Simulation summary

According to MS2, a 2D form of SnZrBi2Br2 (remark: doubtful) has a density of states within about 0.2 eV of the Fermi level of 0.412 states/eV per atom.
At the DFT-LDA level, tetragonal TlAsGe2N4 (I-4, No. 82) (remark: doubtful: the average over energy may be far from the value at the Fermi level itself, and can even change the other way) shows a density of states within about 0.2 eV of the Fermi level of 0.687 states/eV per atom.
At the DFT (PBEsol) level, tetragonal Pb2FeTaO6 (P4/mmm, No. 123) (+5.4% [110]/[001] shear strain) (remark: not the ground state) shows a density of states within about 0.2 eV of the Fermi level of 0.305 states/eV per atom, a spin polarisation near the Fermi level of -45.57 %, a largest spin moment on one atom of 3.252 μB, an energy relative to the unstrained cell of 8.270 meV/atom and a shear stress of 4.003 GPa. Measurements on unstrained Pb2FeTaO6 (alloy, R3m) find an ordered moment of 3.08 μB (for Fe, 10 K, neutron powder diffraction).
At the DFT (PBEsol) level, cubic NiSi2 (Fm-3m, No. 225) shows a density of states within about 0.2 eV of the Fermi level of 0.298 states/eV per atom, a mean Fermi velocity of 6.648 10⁵ m/s, a shear modulus (Hill average) of 52.25 GPa, a Young's modulus (Hill average) of 141.2 GPa, an elastic constant C11 of 198.6 GPa and an elastic constant C12 of 138.7 GPa.